First-principles data

Task: estimate the DFT-PBEsol result for Ti2WRuN4 [P-6m2] (remark: without LO-TO splitting).
Answer: highest zone-center phonon 652 cm⁻¹

Q: What does DFT-r2SCAN give for Na2FeC5N6H4O3 [Pnnm] (biaxial ε_∥ = -1%, (001) plane) (remark: without LO-TO splitting)?
A: The highest zone-center phonon is 3798 cm⁻¹.
In experiments on unstrained Na2FeC5N6H4O3 (Pnnm), the highest zone-centre phonon is 3630 cm⁻¹ (FTIR).

Q: What does DFT-PBEsol give for PdPbS [Pca21] (remark: without LO-TO splitting)?
A: The highest zone-center phonon is 306 cm⁻¹.

Q: What does DFT-PBEsol give for Ba4Al [I4/m] (remark: without LO-TO splitting)?
A: The highest zone-center phonon is 175 cm⁻¹.